First-principles data

formula, symmetry, experiment, method, formation energy [eV per atom]
Fe8O9, P1, -, r²SCAN+U, -1.47
Zr3Cu3C, Fd-3m, -, r²SCAN, -0.40
Sr5(BO3)3I, C2221, -, PBE0, -2.84
V2O5, "Pmmn, #59", "formation enthalpy -1550 kJ/mol (298 K, Kubaschewski thermochemical tables)", HSE06, -2.35